First-principles data

## orthorhombic ordered InSe₀.₅S₀.₅ (No. 31), neutral vacant In site (next to 1 In and 3 Se), 32-atom cell, chemical potentials of the pure elements
GGA-PBEsol results
formation energy: 2.6 eV

## rhombohedral CoPt₂NiSi₂ (No. 160)
MACE-MPA-0 (machine-learned potential) results
remark: without LO-TO splitting
highest zone-center phonon: 356 cm-1

## trigonal NiSi₂ (No. 164)
GGA-PBEsol results
lattice constant a: 2.853 Å
lattice constant c: 5.278 Å
density: 5.127 g/cm³
mean distance to the nearest neighbour: 2.346 Å
shortest distance between two atoms: 2.346 Å
observed: NiSi2 (Fm-3m): density = 4.83 g/cm³

## willemite-II Si₃N₄, neutral interstitial H, Si-rich limit, 28-atom supercell
r²SCAN results
formation energy: 3.8 eV

## Ge2SSe, Sb substituting for S (site 1 of 2) in a sheet, 25% Sb
GGA-PBE results
work function: 4.3 eV

## Hg4ZnS5 (R3m), (11-20) surface, 4.2 Å film
r2SCAN+D3(BJ) results
remark: doubtful: it includes the strain energy of another functional's geometry
surface energy: 0.3 J/m2

## 2H-WSSe, 2D sheet, 3-layer
rSCAN results
calculated smallest direct gap: 0.616 eV
observed: WSSe (alloy, P63/mmc): optical gap = 1.77 eV (1 layer, micro-photoluminescence peak)

## Cs3Bi2AsF18 (P-3)
PET-MAD-S 1.6 (machine-learned potential) results
volume: 18 Å³/atom

## hexagonal AgCu₂Sn (No. 187), (112̄0) facet, slab thickness = 6.1 Å
r²SCAN results
remark: doubtful: the cells may differ in a second way, such as a distortion that only some of them made, so their differences needn't come from the stated change
work function: 4.3 eV

## rhombohedral ordered In₀.₄Ga₀.₂Al₀.₄As (No. 160), (112̄0) facet, slab thickness = 8.3 Å
LDA results
ionization potential: 5.3 eV

## monoclinic FeCo₅ (No. 8), Ru incorporated on the Co sublattice (site 6 of 10), 10% Ru substitution
GGA-PBEsol results
lattice constant a: 12.88 Å
lattice constant b: 2.491 Å
lattice constant c: 9.103 Å
mean distance from the doped site to its 12 nearest neighbours: 2.496 Å

## trigonal Cu₂HfP₂ (No. 164), (0001) facet, slab thickness = 6.1 Å
GGA-PBE results
remark: doubtful: it includes the strain energy of another functional's geometry
surface energy: 0.6 J/m2

## fcc Ir (No. 225), (110) facet, slab thickness = 8.2 Å
SevenNet-0 (machine-learned potential) results
surface energy: 3.0 J/m2

## Ti2SnGeO8 (Immm), (010) surface, 9.8 Å film
PBE0 results
calculated band gap: 3.4 eV

## monoclinic Sr₂RuPbO₆ (No. 12)
MACE-MPA-0 (machine-learned potential) results
shear modulus (Hill average): 52.83 GPa
Young's modulus (Hill average): 136.5 GPa
highest zone-centre vibration of the computed cell: 547.2 cm⁻¹
energy of mixing from SrRuO3 and SrPbO3 in the Cmcm structure: 19.31 meV/atom

## hexagonal Li₃Bi (No. 194), neutral vacant Li site (11-fold site), Li-rich limit, 24-atom supercell
PET-OMat-S (machine-learned potential) results
formation energy: 1.3 eV